DFT results

PET-MAD-S 1.6 (machine-learned potential) gives Cs4ZnSb2 [No. 166] a volume of 53.4 Å^3/atom.
Measurements on unstrained Al4C3 (R-3m) find a volume of 11.42 Å³/atom (diffraction). optB88-vdW predicts that rhombohedral Al4C3 (-1.5% [1-100] uniaxial strain) has a volume of 11.5 Å^3/atom.